Calculated properties

PBE0@PBE run on trigonal aluminum gallium nitride AlGaN2(11-20) surface (space group No. 156), 6.3 Å film finished: theoretical energy gap = 4.26 eV
r2SCAN+D3(BJ) run on monoclinic W2Se3S (space group No. 8), ultrathin sheet, 1 layer finished: IP = 5.42 eV
PET-OMat-S (machine-learned potential) run on ZrWN2 (space group P-6m2), As substituting for N (next to 3 W and 2 Zr), 1 in 16 finished: substitutional energy = 3.55 eV
DFT-r2SCAN run on Bi2InSbS2Te4, Pb replacing Bi (site 2 of 2) in a sheet, 1 in 4 finished: unit-cell parameter a = 4.168 Å, lattice constant b = 7.392 Å, vertical distance between the top and bottom atoms = 6.900 Å, average of the 6 shortest interatomic distances from the doping site = 3.113 Å, relative change in area per atom = -0.754 %
DFT-PBEsol run on rhombohedral manganese nickel telluride MnNiTe2(11-20) surface (space group No. 166), 3.8 Å film (remark: doubtful) finished: average nearest-neighbour interatomic distance = 2.492 Å, geometric slab thickness excluding atomic radii = 2.575 Å, minimum interatomic distance = 2.465 Å
mBJ run on Cd2TiSnO6 (space group R3) (remark: doubtful) finished: average electron effective mass = 0.60 m_e
optB86b-vdW run on monoclinic titanium platinum palladium silicide Ti3Pt2Pd3Si8 (space group No. 6), neutral vacancy on the Pt sublattice (11-fold site), 32-atom cell finished: near-Fermi-level density of states (DOS, window half-width ≈ 0.4 eV) = 0.513 states/eV per atom
PBE+D3(BJ) run on monoclinic NbWS2Se2 (space group No. 8), ultrathin sheet, 2 layers (remark: doubtful) finished: work function Φ = 5.81 eV
SevenNet-l3i5 (machine-learned potential) run on HfB2 (space group Cmmm) finished: mean atomic volume = 10.0 Å3/atom; vs measured: HfB2 (P6/mmm): volume 9.90 Å³/atom (diffraction)
LDA (VWN) run on orthorhombic TiMo intermetallic (space group No. 65), (100) surface plane, 11.1 Å film (remark: doubtful: it includes the strain energy of another functional's geometry) finished: E_surf = 2.85 J/m2
SevenNet-l3i5 (machine-learned potential) run on tetragonal Rb2BrI(110) surface (space group No. 123), 7.1 Å film finished: E_surf = 0.05 J/m2
DFT-r2SCAN run on Ta2VC3 (space group P-3m1), neutral Ta vacancy, 24-atom cell finished: average nearest-neighbor outward relaxation at the defect site = 0.030 Å, maximum host-atom displacement Δr_max = 0.147 Å
DFT-PBE run on rhombohedral magnesium zirconium nitride MgZrN2(10-10) surface (space group No. 166), 4.7 Å film finished: electron affinity (EA) = 3.27 eV
DFT-r2SCAN run on trigonal Ga2NAs(11-20) surface (space group No. 156), 5.4 Å film finished: average nearest-neighbour interatomic distance = 2.034 Å, geometric slab thickness excluding atomic radii = 4.521 Å, minimum interatomic distance = 1.864 Å
DFT-PBEsol run on tetragonal Fe2CoNi intermetallic (space group No. 119) finished: formation energy per atom = 0.01 eV per atom
DFT-PBEsol run on BP (space group R-3m), (11-20) surface, 9.7 Å film finished: electron affinity (EA) = 4.99 eV
DFT-PBE run on orthorhombic VPtNi intermetallic (space group No. 44), (010) surface plane, 9.1 Å film finished: near-Fermi-level density of states (DOS, window half-width ≈ 0.2 eV) = 1.345 states/eV per atom
DFT-r2SCAN run on trigonal In3P2As (space group No. 156), neutral As antisite on the In site (next to 3 As and 1 P), 24-atom cell, from the pure elements finished: formation energy = 2.10 eV
PET-OMat-S+D3(BJ) (machine-learned potential) run on monoclinic B3AlP2As2(010) surface (space group No. 8), 3.4 Å film finished: E_surf = 0.97 J/m2
DFT-PBE run on rhombohedral TlAlSSe (space group No. 160) (remark: doubtful: it includes the strain energy of another functional's geometry) finished: formation energy per atom = -0.71 eV per atom
revTPSS run on triclinic SnSiGe2 (space group No. 1), neutral Si antisite on the Ge site (site 4 of 4), 32-atom cell, from the pure elements (remark: doubtful: it includes the strain energy of another functional's geometry) finished: formation energy = 0.16 eV
WC run on monoclinic Nb5Se2S2(001) surface (space group No. 12), 6.9 Å film finished: work function Φ = 3.42 eV
DFT-r2SCAN run on Al5PAs4 (space group Imm2), (100) surface, 8.0 Å film finished: IP = 5.74 eV
r2SCAN+rVV10 run on orthorhombic MnCrAl2O4Cl4 (space group No. 42), ultrathin sheet, 2 layers (remark: doubtful) finished: electron affinity (EA) = 6.19 eV